DFT results

Compound	Symmetry	Case	Functional	Result	experimental value
Y2HfTiO7	Cm, No. 8	-	DFT (PBEsol)	mass density 5.103 g/cm3; mean nearest-neighbour (NN) spacing 1.945 angstrom; cell parameter a 6.750 angstrom; cell parameter along the b axis 9.383 angstrom; c-axis lattice parameter 5.390 angstrom; conventional unit cell angle β 100.2 degrees	-
YZn5	P6/mmm, No. 191	-	DFT (PBE)	mass density 6.692 g/cm3; mean nearest-neighbour (NN) spacing 2.682 angstrom; cell parameter a 5.322 angstrom; c-axis lattice parameter 4.205 angstrom; average nearest-neighbor distance at the 18-coordinate Y site 3.285 angstrom	a = 5.185, c = 4.382 Å (diffraction)
Th2Tl	I4/mcm, No. 140	-	r2SCAN meta-GGA	mass density 11.85 g/cm3; mean nearest-neighbour (NN) spacing 3.255 angstrom; cell parameter a 7.787 angstrom; c-axis lattice parameter 6.182 angstrom; average nearest-neighbor distance at the 10-coordinate Tl site 3.289 angstrom	-
MgZnO2	R-3m	R-3m order with 12% unlike pairs	DFT (PBE)	mass density 5.104 g/cm3; mean nearest-neighbour (NN) spacing 2.142 angstrom; cell parameter a 3.035 angstrom; c-axis lattice parameter 59.54 angstrom	-
TaWRh6	P4/mmm, No. 123	-	DFT (PBEsol)	mass density 14.49 g/cm3; mean nearest-neighbour (NN) spacing 2.691 angstrom; cell parameter a 3.831 angstrom; c-axis lattice parameter 7.670 angstrom; average nearest-neighbor distance at the 12-coordinate Rh site 2.710 angstrom	-
Mo2W2Se7Te	P3m1, No. 156	-	PBE+D3(BJ)	mass density 8.443 g/cm3; mean nearest-neighbour (NN) spacing 2.550 angstrom; cell parameter a 3.307 angstrom; c-axis lattice parameter 25.75 angstrom; average nearest-neighbor distance at the 6-coordinate Mo site 2.534 angstrom	-
In2BSb3	P-3m1, No. 164	-	DFT (PBEsol)	mass density 7.146 g/cm3; mean nearest-neighbour (NN) spacing 2.890 angstrom; cell parameter a 3.393 angstrom; c-axis lattice parameter 14.12 angstrom; average nearest-neighbor distance at the 6-coordinate B site 2.420 angstrom	-
Cd3MnAs2I2	P3m1, No. 156	magnetic moments reversed on every other (10-10) plane	DFT (PBEsol)	mass density 5.188 g/cm3; mean nearest-neighbour (NN) spacing 2.602 angstrom	-
Ba7CaHf8O24	Pm-3m, No. 221	-	DFT (PBE)	mass density 7.893 g/cm3; mean nearest-neighbour (NN) spacing 2.269 angstrom; cell parameter a 8.396 angstrom; average nearest-neighbor distance at the 6-coordinate Hf site 2.099 angstrom	-
CuSn3O4	P4mm, No. 99	-	rev-vdW-DF2	mass density 5.996 g/cm3; mean nearest-neighbour (NN) spacing 2.136 angstrom; cell parameter a 3.845 angstrom; c-axis lattice parameter 9.063 angstrom; average nearest-neighbor distance at the 4-coordinate Cu site 1.955 angstrom	-
Au2S3	Fdd2	-	r2SCAN meta-GGA	mass density 7.795 g/cm3; mean nearest-neighbour (NN) spacing 2.353 angstrom; cell parameter a 11.60 angstrom; cell parameter along the b axis 14.35 angstrom; c-axis lattice parameter 5.018 angstrom; average S-site bond length (first coordination sphere) 2.383 angstrom	Au2S3 (amorphous): density = 8.75 g/cm³
Ti2Ta2NbIr5	P4/mmm, No. 123	-	DFT (PBEsol)	mass density 16.52 g/cm3; mean nearest-neighbour (NN) spacing 2.723 angstrom; cell parameter a 2.866 angstrom; c-axis lattice parameter 18.50 angstrom; average Ir-site bond length (first coordination sphere) 2.870 angstrom	-
CsAu3SbCl	P3m1, No. 156	-	DFT (PBE)	mass density 6.810 g/cm3; mean nearest-neighbour (NN) spacing 2.779 angstrom; cell parameter a 6.297 angstrom; c-axis lattice parameter 6.256 angstrom; average nearest-neighbor distance at the 3-coordinate Sb site 2.576 angstrom	-
CdPbSeTe	P3m1, No. 156	-	DFT (PBE)	mass density 5.810 g/cm3; mean nearest-neighbour (NN) spacing 2.853 angstrom; cell parameter a 4.451 angstrom; c-axis lattice parameter 8.765 angstrom; average nearest-neighbor distance at the 4-coordinate Pb site 3.131 angstrom	-
Mg4AgBi2Sb3	Pm, No. 6	-	DFT (PBE)	mass density 5.607 g/cm3; mean nearest-neighbour (NN) spacing 2.911 angstrom; cell parameter a 7.436 angstrom; cell parameter along the b axis 4.894 angstrom; c-axis lattice parameter 8.120 angstrom; conventional unit cell angle β 97.89 degrees	-
CaCdZnSe3	P3m1, No. 156	-	DFT (PBEsol)	mass density 4.487 g/cm3; mean nearest-neighbour (NN) spacing 2.566 angstrom; cell parameter a 4.256 angstrom; c-axis lattice parameter 10.73 angstrom; average nearest-neighbor distance at the 4-coordinate Ca site 2.766 angstrom	-
Hg4SSe3	P3m1	-	r2SCAN meta-GGA	mass density 7.716 g/cm3; mean nearest-neighbour (NN) spacing 2.639 angstrom; cell parameter a 4.332 angstrom; average nearest-neighbor distance at the 4-coordinate Hg site 2.656 angstrom	-
Cu2ZnTiSe4	I-42m, No. 121	-	r2SCAN meta-GGA	mass density 5.252 g/cm3; mean nearest-neighbour (NN) spacing 2.418 angstrom; cell parameter a 5.631 angstrom; c-axis lattice parameter 11.09 angstrom; average nearest-neighbor distance at the 4-coordinate Ti site 2.422 angstrom	-
Ta3Si4C5Ge2	Cm	-	r2SCAN meta-GGA	mass density 7.473 g/cm3; mean nearest-neighbour (NN) spacing 2.016 angstrom; cell parameter a 12.51 angstrom; cell parameter along the b axis 3.053 angstrom; c-axis lattice parameter 10.01 angstrom; conventional unit cell angle β 90.08 degrees	-
ordered ReSe1.25Te0.75	P3m1, No. 156	-	PBE+D3(BJ)	mass density 10.07 g/cm3; mean nearest-neighbour (NN) spacing 2.583 angstrom; cell parameter a 3.351 angstrom; c-axis lattice parameter 25.81 angstrom; average nearest-neighbor distance at the 6-coordinate Re site 2.594 angstrom	-
ReMoS2Se2	R3m, No. 160	-	PBE+D3(BJ)	mass density 7.623 g/cm3; mean nearest-neighbour (NN) spacing 2.438 angstrom; cell parameter a 3.186 angstrom; c-axis lattice parameter 37.49 angstrom; average nearest-neighbor distance at the 6-coordinate Re site 2.473 angstrom	-
TiTaRuAl	P4mm	-	r2SCAN meta-GGA	mass density 9.314 g/cm3; mean nearest-neighbour (NN) spacing 2.701 angstrom; cell parameter a 2.959 angstrom; c-axis lattice parameter 7.266 angstrom; average nearest-neighbor distance at the 14-coordinate Al site 3.006 angstrom	-
In2GaNAs2	Imm2, No. 44	-	DFT (PBEsol)	mass density 5.961 g/cm3; mean nearest-neighbour (NN) spacing 2.345 angstrom; cell parameter a 3.881 angstrom; cell parameter along the b axis 3.991 angstrom; c-axis lattice parameter 16.66 angstrom; average nearest-neighbor distance at the 4-coordinate N site 2.194 angstrom	-
Zr2VCo3Si3	Amm2	-	DFT (PBE)	mass density 6.590 g/cm3; mean nearest-neighbour (NN) spacing 2.448 angstrom; cell parameter a 3.774 angstrom; cell parameter along the b axis 10.38 angstrom; c-axis lattice parameter 6.357 angstrom; average nearest-neighbor distance at the 12-coordinate Co site 2.682 angstrom	-